Computed values

KSn2I4Br(130) surface [No. 63] | r²SCAN | E_surf 0.06 J/m2
Ra2CeRuO6 [No. 225] | r²SCAN | compression modulus 145 GPa
D022 VAl3 [I4/mmm] | r²SCAN | cell volume per atom 14.4 Å³ per atom
BaMgAl [No. 129] | r²SCAN | density 3.20 g cm⁻³ | energy relative to the most stable decomposition products 33 meV per atom | cohesive energy 2.62 eV/atom | total DOS at the Fermi energy 0.69 per eV per atom
SeO2 [No. 92] | G0W0@r2SCAN (with r2SCAN's spin-orbit coupling added) | calculated minimum direct band gap (G0W0+SOC) 4.32 eV | calculated difference between the direct and fundamental band gaps (G0W0+SOC) 0.00 eV
NiV2F12 [No. 148] | optB86b-vdW | area-normalized exfoliation energy 16.4 meV/Å^2
Sc2SbTe [No. 194] | r2SCAN+rVV10 | formation energy -1.29 eV/atom
ordered Cd0.125Zn0.875Se(110) surface [No. 216] | the study of adsorption in HSE06 (starting from r2SCAN's structures) (remark: on one of two sides that nearly tie) | adsorption energy E_ads of CO calculated with the HSE06 hybrid functional -0.21 eV
LaAs2 [No. 14] | PBEsol | cell volume per atom 24.2 Å³ per atom; vs lab value: LaAs2 (Cc): volume = 24.90 Å³/atom (295 K, diffraction)
K2Ca(HF2)4 [No. 126] | r²SCAN | magnetic moment per atom 0.00 μB per atom
Ti2Pt2N [P-3m1] | r²SCAN | density 12.61 g cm⁻³ | cohesive energy 6.32 eV/atom | total DOS at the Fermi energy 0.567 per eV per atom
ZnTa2O6 [No. 162] | r²SCAN | density 8.35 g cm⁻³ | energy relative to the most stable decomposition products 95 meV per atom | cohesive energy 6.52 eV/atom
SrZn15SeS15 [Pmc21] | r2SCANh | calculated direct gap E_g^dir 3.24 eV | density 4.11 g cm⁻³ | energy relative to the most stable decomposition products 27 meV per atom
TiNiSi-type LaPtSn [No. 62], compare: structure | BEEF-vdW | BEEF-vdW formation energy -1.025 eV/atom | BEEF-vdW ensemble standard deviation of the formation energy 0.106 eV/atom | ensemble standard deviation of the energy relative to the lower-energy structure reported in its trial 11 meV per atom | ensemble fraction with E < E(lower structure reported in the trial) 0.00 %
CoTaTe4 [No. 31] | r2SCAN+rVV10 | density 8.14 g cm⁻³ | energy relative to the most stable decomposition products 9 meV per atom | cohesive energy 4.19 eV/atom | total DOS at the Fermi energy 0.14 per eV per atom
Mo5O12 [No. 198] | r2SCAN+U | density 3.43 g cm⁻³ | energy relative to the most stable decomposition products 13 meV per atom
NaMnTe2 [P-3m1] | r²SCAN | formation energy -0.72 eV/atom
CuInSe2 [Pbam] | r2SCAN+rVV10 | mean surface energy of the equilibrium morphology 0.43 J/m2 | percentage of total facet area from the dominant form in the equilibrium morphology 48 % | degree of flatness of the equilibrium particle shape 2.14 | elongation ratio of the Wulff shape 1.18 | sphericity of the Wulff shape 0.81 | energy of formation of a 5 nm nanocrystal -0.424 eV/atom
AgHgSI [No. 19], H_{i} center | the study of a defect (r2SCAN+rVV10, against HSE06's band edges) | defect formation energy at mid-gap under the most favorable growth conditions 1.76 eV | E_f(H_i⁺, E_F = E_VBM) 0.55 eV
LaSiTe3 [No. 14] | r2SCAN+rVV10 | modulus of rigidity (G) 19 GPa | tensile modulus 49 GPa
Sr7PtSn8O24 [No. 99] | r²SCAN | formation energy -2.28 eV/atom
Zn4CrN4S [No. 82] | r2SCAN+rVV10 | cell volume per atom 12.4 Å³ per atom
Pm2SeO6 [No. 14] | the study of doping limits (r2SCAN, against HSE06's band edges) | depth of the n-type pinning level below the bottom of the conduction band 1.26 eV | lowest Fermi level attainable by p-type doping, referenced to the VBM 1.00 eV
Cs2SrF4 [No. 139] | r2SCAN+rVV10 | calculated band-gap energy 6.45 eV
Cs2SnF4 [No. 59] | r²SCAN | compression modulus 13 GPa
minium (Pb3O4) | HSE06 | calculated direct gap E_g^dir 2.15 eV
MoAs23Te24Se23Br [No. 1] | r2SCAN+rVV10 | formation energy -0.04 eV/atom
Ir2CuP2Br [No. 139] | r²SCAN | magnetic moment per atom 0.00 μB per atom
Zr5C3S2 [No. 166] | r²SCAN | modulus of rigidity (G) 126 GPa | tensile modulus 308 GPa
LuBiO4 [No. 14] | HSE06+D3 | magnetic moment per atom 0.00 μB per atom
NaTeOF5 [No. 1] | r2SCAN+rVV10 | cell volume per atom 14.0 Å³ per atom
LiBiO3 [No. 148] | r²SCAN | compression modulus 68 GPa